- LiAg3O2 (space group Ibam): DFT (PBEsol) volume per atom 13.6 A^3/atom [experimental value: volume 14.10 Å³/atom (diffraction)]
- tetragonal Sb$_{2}$O$_{5}$ (space group I4/mmm), lattice fixed to that of Ta$_{2}$O$_{5}$: RPBE D(E) averaged from about 0.2 eV below to about 0.2 eV above E$_{F}$ 0.223 states/eV per atom
- tetragonal MoTaW$_{2}$ (space group P4/mmm): DFT (PBEsol) volume per atom 16.0 A^3/atom
- tetragonal BaHfZn$_{2}$ (space group P4/mmm), uniaxial ε_[110] = +2%, ε$_{⊥}$ = 0: DFT (PBEsol) D(E) averaged from about 0.2 eV below to about 0.2 eV above E$_{F}$ 0.652 states/eV per atom, mean Fermi speed 4.001 10⁵ m/s, strain energy 3.429 meV atom⁻¹, uniaxial stress (tension positive) 2.346 GPa
- RbCl (space group Fm-3m), on the lattice of KCl: hybrid DFT (HSE06) theoretical lowest direct band-gap energy E$_{dir}$ 6.958 eV [experimental value: unstrained RbCl (NaCl type, Fm-3m): band gap 8.2 eV]
- tetragonal Fe$_{2}$CoNi (space group P4/mmm): LAK theoretical band gap 0.00 eV
- trigonal ordered GaTe$_{0.5}$Se$_{0.5}$ (space group P-3m1), 10% unlike-species pairs, P-3m1 ordering: SevenNet-l3i5+D3(BJ) (machine-learned potential) total energy with respect to the P-6m2 configuration with 30% unlike-atom pairs -5.706 meV atom⁻¹
- tetragonal HfSnO$_{4}$ (space group P-4m2): GW (G0W0 from PBE) theoretical lowest direct band-gap energy E$_{dir}$ 3.353 eV